Calculated properties

According to HSE06, Zr3Fe2Ni [I4/mmm] has a theoretical band gap of 0.0 eV. At the r²SCAN level, Na3AlF6 (sodium hexafluoroaluminate) [I4/mmm] (under an applied pressure of 10 GPa) shows a theoretical band gap of 6.5 eV. At the HSE06+D3(BJ) level, V2Sn3S10 [C2/m] shows a theoretical band gap of 0.0 eV. At the r²SCAN level, MgRuIrSn [F-43m] shows a volume of 16 Å³/atom. According to PET-OMat-S (machine-learned potential), Ni2CoCuIn8 [P422] (lattice parameters set to Ni2AgCuIn8 values) has a shear modulus (Hill average) of 11.85 GPa, a Young's modulus (Hill average) of 32.25 GPa, an elastic constant C11 of 78.56 GPa, an elastic constant C12 of 45.41 GPa, an elastic constant C13 of 30.49 GPa and an elastic constant C33 of 32.82 GPa. According to LDA, AuAsS [Pca21] (remark: doubtful: it includes the strain energy of another functional's geometry) has an energy of formation of -0.1 eV/atom. At the N12 level, CdHgZn2S4 [Ama2] shows a hole mass (harmonic mean over directions) of 0.370 m_e and an energy relative to the I-4 order of 13.07 meV/atom. According to PET-OMat-S (machine-learned potential), Ta8Co3NiAl12 [R-3m] (under an applied pressure of 10 GPa) has a volume of 14 Å³/atom. At the optB86b-vdW level, Sc2SiSe [R-3m] (remark: doubtful: it includes the strain energy of another functional's geometry) shows an energy of formation of -1.2 eV/atom. At the LDA level, ordered MnGa0.2Al0.8 [P4/mmm] (remark: doubtful: it includes the strain energy of another functional's geometry) shows an energy of formation of 0.0 eV/atom. At the vdW-DF-cx level, MgIn2 [I4/mmm] (uniaxial strain ε = +1.5% along [110]) shows a lowest optical phonon at the zone centre (negative if imaginary) of 47.23 cm⁻¹. At the LAK level, Bi2InS4Cl [C2/m] shows a mean electron mass of 0.33 m_e. According to HSE06, Li2HPS4 [P1] (-2% uniaxial strain along [100]) has a theoretical smallest direct gap of 3.764 eV, an energy relative to the unstrained cell of 0.586 meV/atom and a uniaxial stress, positive in tension of -0.443 GPa. According to AM05, ScNbMnFe [P42/mmc] has a theoretical band gap of 0.0 eV. At the GGA-PBEsol level, NaF5 [I41/amd] (under an applied pressure of 10 GPa) shows a volume of 11 Å³/atom. According to GGA-PBEsol, CsNaTlBi [R3m] has a hole mass (harmonic mean over directions) of 0.420 m_e. According to GGA-PBEsol, Mo2Ir [Cmcm] (lattice parameters set to Fe2Ir values) has a density of states within about 0.2 eV of the Fermi level of 0.685 states/eV per atom. At the r²SCAN level, TaVGe [Imma] (-2.4% uniaxial strain along [100]) shows a density of states within about 0.2 eV of the Fermi level of 0.654 states/eV per atom, an energy relative to the unstrained cell of 6.989 meV/atom and a uniaxial stress, positive in tension of -6.085 GPa. According to GGA-PBEsol, CoNi5 [Cmmm] has a volume of 10 Å³/atom. According to vdW-DF-C09, La2Cu2AlInGa4 [Pmm2] (-0.75% equibiaxial strain in (100)) has a density of states within about 0.2 eV of the Fermi level of 0.284 states/eV per atom. At the rev-vdW-DF2 level, SO3 (sulfur trioxide) [P21/c] (under uniaxial strain of +2% in the [001] direction, other dimensions fixed) shows a mean electron mass of 0.82 m_e. At the HSE06 level, Ba2Sc2O5 [P4/mmm] (under an applied pressure of 9 GPa) (remark: doubtful) shows a hole mass (harmonic mean over directions) of 1.104 m_e. According to GGA-PBEsol, AgZnInSe3 [Cm] has a bulk modulus of 57 GPa. According to r²SCAN, Mn5Pt4Au [P4/mmm] (remark: not the ground state) has an elastic Debye temperature of 306.2 K. At the HSE06 level, ordered W0.75Mo0.25O3 [I4mm] (+2% equibiaxial strain in (110)) shows a theoretical band gap of 1.4 eV. According to r²SCAN, Ba2Lu2O5 [C2/m] (remark: doubtful) has a hole mass (harmonic mean over directions) of 1.579 m_e. At the r²SCAN+D3(BJ) level, Hf2TiS4Se2 [P-3m1] shows an energy of formation of -1.7 eV/atom. According to r²SCAN+SOC, PtRu8 [I4/mmm] has a density of states within about 0.2 eV of the Fermi level of 1.020 states/eV per atom. According to GGA-PBEsol, InAl2Ga2Sb5 [Cc] has an energy of formation of -0.1 eV/atom. Experimentally, unstrained InSe (P63/mmc) has a highest zone-centre phonon of 227 cm⁻¹ (micro-Raman at room temperature). According to r²SCAN+D3(BJ), beta-InSe [P63/mmc] (-1% uniaxial strain along [0001]) (remark: without LO-TO splitting) has a top optical phonon of 228 cm-1. According to GGA-PBEsol, Mg4Pt2PdAg [R-3m] (remark: without LO-TO splitting) has a top optical phonon of 298 cm-1. According to HISS+SOC, VWB4 [Pmmm] (uniaxial strain ε = -2% along [100]) has a theoretical band gap of 0.0 eV.